{"formula": "BaPbSn2O6", "sg": "P4/mmm", "case": "+0.5% uniaxial strain along [100]", "xc": "PBEsol", "computed electronic band gap [eV]": 1.0}
{"formula": "Fe3GaBi", "sg": "R-3m", "case": "+1.6% biaxial strain in the (0001) plane, other dimensions held", "xc": "PBEsol", "computed electronic band gap [eV]": 0.0}
{"formula": "Ag₃Ca₃As₂P", "sg": "P-62c, No. 190", "xc": "PBEsol", "computed electronic band gap [eV]": 0.0}
{"formula": "Mg₂GeSnO₆", "sg": "Cc, No. 9", "case": "+1.5% (100) biaxial strain", "xc": "PBE", "computed electronic band gap [eV]": 2.0}
{"formula": "YbReMnSb2", "sg": "P3m1", "case": "+1.5% uniaxial strain along [0001]", "xc": "PBE", "remark": "4f levels left out", "computed electronic band gap [eV]": 0.0}
{"formula": "antiperovskite ZnFe₃C", "case": "-0.8% (001) biaxial strain", "xc": "LDA", "computed electronic band gap [eV]": 0.0}
{"formula": "In₈CuAg₃", "sg": "C222, No. 21", "case": "-4.5% (001) biaxial strain", "xc": "r²SCAN", "computed electronic band gap [eV]": 0.0}
{"formula": "1T-HfS2", "sg": "P-3m1", "xc": "r²SCAN", "computed electronic band gap [eV]": 1.2, "experiment": "band gap = 1.99 eV (1T, CdI2-type, 300 K, optical absorption)"}
{"formula": "tetragonal BiOBr", "sg": "P4/nmm", "xc": "r²SCAN", "computed electronic band gap [eV]": 2.5, "experiment": "band gap = 2.64 eV (PbFCl type)"}
{"formula": "high-temperature clinoenstatite (MgSiO₃)", "sg": "C2/c, No. 15", "case": "uniaxial strain ε = -1% along [001]", "xc": "PBE", "computed electronic band gap [eV]": 4.5, "experiment": "unstrained MgSiO3 (enstatite, Pbca): band gap = 8.8 eV (300 K, normal-incidence specular reflectance)"}
{"formula": "SnGe3Si2N8", "sg": "Imm2", "case": "+2% biaxial strain in the (001) plane", "xc": "HSE06@PBE", "computed electronic band gap [eV]": 3.2}
{"formula": "CoCl₂", "case": "2D form, in-plane εxx = εyy = +2.4%", "xc": "PBEsol", "computed electronic band gap [eV]": 0.2}
{"formula": "Al₂WTi", "sg": "Pmmm, No. 47", "xc": "TPSS", "computed electronic band gap [eV]": 0.0}
{"formula": "ZrLa₂N₂S₂", "sg": "P-6m2, No. 187", "xc": "PBE0@PBE", "computed electronic band gap [eV]": 2.1}
{"formula": "GeHfO4", "sg": "P-3m1", "case": "P3m1 order with 25% unlike pairs", "xc": "PBE", "computed electronic band gap [eV]": 2.8}
{"formula": "AlB₃P₄", "sg": "P-43m, No. 215", "case": "uniaxial strain ε = +1% along [111]", "xc": "B3PW91", "computed electronic band gap [eV]": 2.2}
{"formula": "W₃TaS₄Se₄", "sg": "P3m1, No. 156", "case": "uniaxial strain ε = -1.5% along [1-100]", "xc": "PBE+D3(BJ)", "computed electronic band gap [eV]": 0.0}
{"formula": "Zn₂Cd₃MgS₆", "sg": "P3m1, No. 156", "case": "+1% (0001) biaxial strain", "xc": "HSE06@PBE", "computed electronic band gap [eV]": 2.4}
{"formula": "SnSiO4", "sg": "P2", "case": "-4.5% uniaxial strain along [010], other dimensions held", "xc": "PBE0@PBE", "computed electronic band gap [eV]": 4.7}
{"formula": "orthorhombic NbKO₃", "case": "+1% (100) biaxial strain", "xc": "PBEsol", "computed electronic band gap [eV]": 2.1}
{"formula": "PbHfO3", "sg": "R3m", "xc": "PBE", "computed electronic band gap [eV]": 3.0, "experiment": "PbHfO3 (perovskite, Pbam): band gap = 3.4 eV (optical measurement)"}
{"formula": "Cu₃YBa₂O₈", "sg": "P4/mmm, No. 123", "xc": "WC", "computed electronic band gap [eV]": 0.0}
{"formula": "GeSiN₂O", "sg": "P2₁, No. 4", "case": "under biaxial strain of +1.5% in the (100) plane, other dimensions fixed", "xc": "GW (G₀W₀@PBEsol)", "computed electronic band gap [eV]": 5.4}
{"formula": "ZrSeTe", "sg": "P-6m2, No. 187", "xc": "r²SCAN+rVV10", "computed electronic band gap [eV]": 0.0}
{"formula": "rock-salt RbBr", "sg": "Fm-3m, No. 225", "xc": "HSE06", "computed electronic band gap [eV]": 5.4, "experiment": "band gap = 7.4 eV (rocksalt)"}
{"formula": "rock-salt ZrN", "sg": "Fm-3m", "case": "+3% uniaxial strain along [001]", "xc": "PBEsol", "computed electronic band gap [eV]": 0.0, "experiment": "unstrained ZrN (Fm-3m): band gap = 0 eV (a metal, no gap)"}
{"formula": "Ni2Al5", "sg": "I4/mmm", "case": "-1.2% uniaxial strain along [110]", "xc": "r²SCAN+rVV10", "computed electronic band gap [eV]": 0.0}
{"formula": "Mo₄Se₅Te₃", "sg": "P3m1, No. 156", "case": "under biaxial strain of +3.6% in the (0001) plane, other dimensions fixed", "xc": "LDA", "remark": "doubtful: the gap is so narrow that the bands may be crossed or inverted", "computed electronic band gap [eV]": 0.1}
{"formula": "ZnGaAlO₄", "sg": "Imma, No. 74", "xc": "HSE06@PBE", "computed electronic band gap [eV]": 5.0}
{"formula": "orthorhombic CaBr₂", "case": "+2.4% (100) biaxial strain", "xc": "GW (G₀W₀@PBE)", "computed electronic band gap [eV]": 6.7}
{"formula": "monoclinic AlGaO₃", "sg": "C2/m, No. 12", "case": "[010], [001] shear strain component = +3.6%", "xc": "HSE06@PBE", "computed electronic band gap [eV]": 5.2, "experiment": "AlGaO3 (alloy, R-3c): band gap = 6.45 eV (film, XPS energy-loss onset)"}
{"formula": "hexagonal BiK₃", "sg": "P6₃/mmc, No. 194", "xc": "r²SCAN", "computed electronic band gap [eV]": 0.4}